Calculated properties

* Mg6CdZnSe8 [C2/m]: MACE-MPA-0 (machine-learned potential) mean atomic volume 21.1 Å^3/atom
* Sc$_{2}$O$_{3}$ [R$\bar{3}$c, No. 167]: rigid-ion Morse (force field) polycrystalline shear modulus in the Voigt-Reuss-Hill approximation 99.19 GPa, Young's modulus (Voigt–Reuss–Hill average) 256.7 GPa, C11 339.5 GPa, C12 149.8 GPa, C13 146.9 GPa, C33 306.0 GPa [experiment: Sc2O3 (Ia-3): Young's modulus 221 GPa; Sc2O3 (cubic, Ia-3): shear modulus 90 GPa (293 K)]